{"formula": "calcite (calcium carbonate)", "case": "+0.8% biaxial strain in the (0001) plane", "experiment": "unstrained CaCO3 (R-3c): volume = 12.25 Å³/atom (295 K, diffraction)", "xc": "PW91", "volume [Å³ per atom]": 13}
{"formula": "Pd3Mo", "sg": "#139", "xc": "PET-MAD-S 1.6 (machine-learned potential)", "volume [Å³ per atom]": 15}
{"formula": "ordered CdS0.75Se0.25", "sg": "#215", "xc": "PBE+D3", "volume [Å³ per atom]": 26}
{"formula": "CuBeS2", "sg": "#115", "xc": "PET-OMat-S (machine-learned potential)", "volume [Å³ per atom]": 16}
{"formula": "half-Heusler ScAuSn", "sg": "F-43m", "case": "at 0.5 GPa", "experiment": "ScAuSn (F-43m) at ambient pressure: volume = 22.04 Å³/atom (diffraction)", "xc": "PET-OMat-S (machine-learned potential)", "volume [Å³ per atom]": 23}
{"formula": "Al2Sr3Si2", "sg": "#71", "experiment": "volume = 26.64 Å³/atom (diffraction)", "xc": "r²SCAN", "volume [Å³ per atom]": 28}
{"formula": "antifluorite dipotassium monosulfide", "case": "at 6 GPa", "experiment": "K2S (Fm-3m) at ambient pressure: volume = 33.65 Å³/atom (diffraction)", "xc": "r2SCAN+D3(BJ)", "volume [Å³ per atom]": 27}
{"formula": "Ti3NbN4", "sg": "Pm-3m", "xc": "PET-OMat-S (machine-learned potential)", "volume [Å³ per atom]": 10}
{"formula": "ordered Ga0.5Al0.5Sb", "sg": "#115", "xc": "GGA-PBEsol", "volume [Å³ per atom]": 29}
{"formula": "CsICl2", "sg": "R-3m", "experiment": "volume = 35.27 Å³/atom (diffraction)", "xc": "PET-OMat-S (machine-learned potential)", "volume [Å³ per atom]": 39}
{"formula": "Cd2BeSeTe2", "sg": "I-4m2", "xc": "GGA-PBE", "volume [Å³ per atom]": 29}
{"formula": "Al2InAs3", "sg": "#156", "xc": "GFN1-xTB (tight binding)", "volume [Å³ per atom]": 23}
{"formula": "zinc-blende ZnS", "sg": "F-43m", "case": "at 9 GPa", "experiment": "ZnS (F-43m) at ambient pressure: volume = 19.09 Å³/atom (diffraction)", "xc": "Stillinger-Weber (force field)", "volume [Å³ per atom]": 18}
{"formula": "alpha-caesium chloride", "sg": "#221", "experiment": "volume = 35.04 Å³/atom (diffraction)", "xc": "AM05", "volume [Å³ per atom]": 35}
{"formula": "nickeline (NiAs)", "sg": "P63/mmc", "case": "+1% biaxial strain in the (0001) plane", "experiment": "unstrained NiAs (P63/mmc): volume = 14.07 Å³/atom (diffraction)", "xc": "GGA-PBEsol", "volume [Å³ per atom]": 14}
{"formula": "KScO2", "sg": "R-3m", "xc": "PET-OMAD-S (machine-learned potential)", "volume [Å³ per atom]": 13}
{"formula": "AlGaInP3", "sg": "#156", "xc": "rev-vdW-DF2", "volume [Å³ per atom]": 23}
{"formula": "zinc-blende GaP", "sg": "F-43m", "experiment": "volume = 20.24 Å³/atom (diffraction)", "xc": "GGA-PBEsol", "volume [Å³ per atom]": 20}
{"formula": "AgLaSb2", "sg": "#129", "xc": "DFT-LDA", "volume [Å³ per atom]": 25}
{"formula": "Al2PtNi", "sg": "#123", "xc": "GGA-PBEsol", "volume [Å³ per atom]": 13}
{"formula": "w-aluminium nitride", "experiment": "volume = 10.43 Å³/atom (diffraction)", "xc": "GGA-PBEsol", "volume [Å³ per atom]": 10}
{"formula": "Rb2ClF", "sg": "#123", "xc": "GGA-PBEsol", "volume [Å³ per atom]": 30}
{"formula": "delafossite silver indium oxide", "case": "+3% biaxial strain in the (0001) plane", "experiment": "unstrained AgInO2 (R-3m): volume = 14.63 Å³/atom (diffraction)", "xc": "GGA-PBE", "volume [Å³ per atom]": 16}
{"formula": "CuAu-ordered Ga0.5Al0.5N", "case": "+0.5% biaxial strain in the (001) plane", "xc": "r2SCAN+rVV10", "volume [Å³ per atom]": 11}